Calculated properties

Task: estimate the GGA-PBE result for a neutral O interstitial in In [Fm-3m] (27-atom cell).
Answer: max. displacement of host atoms 0.166 Å

Q: What does r²SCAN give for the (010) surface of SnGeSi4 [Imm2] (12.0 Å film, hydrogen-capped)?
A: The electron affinity χ is 3.6 eV.

Task: estimate the GGA-PBEsol result for antimony substituting for tellurium (Sb_{Te}) in Ag2 Mg3 Te4 [P-43m, #215] (1 in 16).
Answer: substitution energy E_sub 1.7 eV

Q: What does PBE+D3(BJ) give for a two-dimensional crystal of romarchite (stannous oxide) (5 layers)?
A: The cleaving energy is 0.6 J m-2.

Q: What does RPBE give for Al1 Ga4 P5 [I-4m2, #119] (remark: doubtful: it includes the strain energy of another functional's geometry)?
A: The ΔHf is -0.5 eV atom⁻¹.

Task: estimate the GGA-PBEsol result for Sn3Si [P1].
Answer: V/N 27 Å³/atom

Q: What does GGA-PBEsol give for the (100) surface of Pt2GeSi [Pmn21] (3.6 Å film)?
A: The average nearest-neighbour interatomic distance is 2.433 Å, the distance between the top and bottom atomic planes of the slab is 2.977 Å and the shortest interatomic distance is 2.395 Å.

Task: estimate the AM05 result for the (110) Ni1 Si1 V1 surface [F-43m, #216] (3.8 Å film).
Answer: work function 4.1 eV

Task: estimate the r2SCAN+rVV10 result for the (11-20) As1 Br1 Na1 Y1 surface [R3m, #160] (4.1 Å film) (remark: doubtful: it includes the strain energy of another functional's geometry).
Answer: surface energy σ 0.7 J m-2

Q: What does GGA-PBEsol give for Ge3 Si2 Sn1 [P3m1, #156]?
A: The unit-cell edge length a is 4.055 Å and the lattice parameter c is 9.969 Å.

Task: estimate the PET-OMat-S+D3(BJ) (machine-learned potential) result for the (11-20) surface of CaBe2As2 [P-3m1] (5.7 Å film).
Answer: surface energy σ 1.0 J m-2

Q: What does GGA-PBEsol give for rocksalt lithium hydride (remark: doubtful)?
A: The V/N is 8 Å³/atom.
In the lab, it shows a volume of 8.16 Å³/atom (diffraction).

Q: What does GGA-PBEsol give for the (10-10) surface of HgS [P63mc] (10.8 Å film)?
A: The average nearest-neighbour interatomic distance is 2.441 Å, the distance between the top and bottom atomic planes of the slab is 10.65 Å and the shortest interatomic distance is 2.330 Å.

Task: estimate the r2SCAN+rVV10 result for neutral antisite tungsten on the molybdenum sublattice (W_{Mo}) (site 2 of 2) in Mo3 Te8 W1 [Imm2, #44] (24-atom cell, from the pure elements) (remark: doubtful: it includes the strain energy of another functional's geometry).
Answer: defect formation energy 0.7 eV

Q: What does WC give for the (010) FeB-type lanthanum monosilicide surface (8.0 Å film)?
A: The work function is 2.6 eV.

Q: What does GGA-PBEsol give for nitrogen substituting for oxygen (N_{O}) (next to 1 Al and 2 Ga) in Al1 Ga1 O3 [P21, #4] (16.7% N)?
A: The unit-cell edge length a is 5.744 Å, the unit-cell parameter b is 5.108 Å, the lattice parameter c is 5.656 Å, the average bond length at the dopant site (3 nearest neighbors) is 1.888 Å and the change in cell volume per atom is 3.592 %.